DFT results

Calculations on ZrAuCuSn [F-43m] with rev-vdW-DF2 (remark: doubtful) yield an average Fermi velocity of 4.357 10⁵ m/s.

Calculations on Lu3Y2GaN6 [P-6m2] (in the Sc3Y2GaN6 lattice) with PBEsol yield a theoretical smallest direct gap of 1.117 eV.

With PBEsol, we obtain for zinc metavanadate [C2] a static dielectric constant κ of 12.3. When ZnV2O6 (C2/m) is measured, the static permittivity is 14.6 (polycrystal, microwave dielectric measurement).

With LDA, we obtain for CuAl5 [P2/m] an electronic density of states near the Fermi level (within about 0.2 eV) of 0.375 states/eV per atom.

With r2SCAN, we obtain for VRuNiAu [Pmmm] (in the VRuPtAu lattice) (remark: doubtful; without LO-TO splitting) a highest phonon wavenumber at q = 0 (without LO–TO splitting) of 187 cm-1.

With TASK, we obtain for LiInRuH6 [P312] an electron effective mass m* of 0.56 m_e.

With PET-OMat-S (machine-learned potential), we obtain for CsBiIn2Br6 [R3] a Hill-averaged shear modulus G_H of 1.94 GPa, a polycrystalline Young's modulus (Hill) of 5.50 GPa, an elastic stiffness c11 of 13.34 GPa, an elastic stiffness c12 of 11.38 GPa, an elastic stiffness c13 of 8.86 GPa and an elastic stiffness c33 of 13.42 GPa.

With HSE06, we obtain for YAg [Cmcm] a speed of sound (shear waves, polycrystal) of 1.463 km s⁻¹ and a Debye temperature (elastic) of 168.6 K.